Q: What does DFT-PBEsol give for trigonal Ni2Pd3CoSi3 (P3m1)?
A: The density of states within about 0.2 eV of the Fermi level is 0.419 states/eV per atom.

Task: estimate the BLYP result for W2MoN3 (Amm2) (+3% biaxial strain in the (010) plane, other dimensions held).
Answer: density of states within about 0.2 eV of the Fermi level 0.648 states/eV per atom, energy relative to the unstrained cell 45.13 meV/atom and mean in-plane stress, positive in tension 20.23 GPa

Task: estimate the DFT (r2SCAN) result for trigonal VZrHfS6 (P3m1).
Answer: density of states within about 0.2 eV of the Fermi level 0.496 states/eV per atom, spin polarisation near the Fermi level 33.10 % and largest spin moment on one atom 1.844 μB

Task: estimate the DFT (LDA) result for tetragonal CdAu6Li (P4/mmm) (+4.5% shear strain between [110] and [001]) (remark: doubtful).
Answer: density of states within about 0.2 eV of the Fermi level 0.284 states/eV per atom

Q: What does DFT-PBEsol give for tetragonal SnHfS4 (P-4m2) (remark: doubtful)?
A: The density of states within about 0.2 eV of the Fermi level is 0.107 states/eV per atom.

Q: What does DFT-PBE give for hexagonal PbHf2C (P6_3/mmc) (on the lattice of Hf2InC)?
A: The density of states within about 0.2 eV of the Fermi level is 0.421 states/eV per atom.

Task: estimate the WC result for orthorhombic NiCoSi2 (Pmn2_1).
Answer: density of states within about 0.2 eV of the Fermi level 0.326 states/eV per atom

Task: estimate the DFT (LDA) result for orthorhombic InBAsSb (Pmm2).
Answer: density of states within about 0.2 eV of the Fermi level 0.475 states/eV per atom and mean Fermi velocity 6.675 10⁵ m/s

Task: estimate the vdW-DF-C09 result for rhombohedral WC (R3m) (-3.6% biaxial strain in the (0001) plane).
Answer: density of states within about 0.2 eV of the Fermi level 0.359 states/eV per atom, mean Fermi velocity 4.539 10⁵ m/s, energy relative to the unstrained cell 64.08 meV/atom and mean in-plane stress, positive in tension -29.52 GPa

Task: estimate the rev-vdW-DF2 result for D022 Al3Ta (I4/mmm) (-2% uniaxial strain along [110]).
Answer: density of states within about 0.2 eV of the Fermi level 0.149 states/eV per atom

Measurements on AlNi (Pm-3m) at ambient pressure find a melting point of 1955 K (differential thermal analysis).
Task: estimate the DFT (r2SCAN) result for β-AlNi (at 12 GPa).
Answer: density of states within about 0.2 eV of the Fermi level 0.374 states/eV per atom, mean Fermi velocity 7.876 10⁵ m/s and melting point 2508 K

Task: estimate the DFT-PBE result for rhombohedral RuBiO3 (R3c) (-1.5% uniaxial strain along [0001]).
Answer: density of states within about 0.2 eV of the Fermi level 0.670 states/eV per atom, energy relative to the unstrained cell 1.028 meV/atom and uniaxial stress, positive in tension -1.666 GPa

Q: What does DFT (r2SCAN) give for B2 PtAl (Pm-3m) (+1.5% biaxial strain in the (001) plane)?
A: The density of states within about 0.2 eV of the Fermi level is 0.328 states/eV per atom, the energy relative to the unstrained cell is 1.885 meV/atom and the mean in-plane stress, positive in tension is 0.268 GPa.

Task: estimate the DFT (r2SCAN) result for rhombohedral ReSTe (R3m).
Answer: density of states within about 0.2 eV of the Fermi level 0.724 states/eV per atom and mean Fermi velocity 3.310 10⁵ m/s

Q: What does DFT (LDA) give for a sheet of VSeTe (+1.5% uniaxial strain in its plane, at right angles to a shortest lattice vector)?
A: The density of states within about 0.2 eV of the Fermi level is 0.886 states/eV per atom, the spin polarisation near the Fermi level is -3.23 % and the largest spin moment on one atom is 0.471 μB.

Q: What does DFT-PBEsol give for monoclinic SiSn (Cm) (remark: doubtful)?
A: The density of states within about 0.2 eV of the Fermi level is 0.056 states/eV per atom.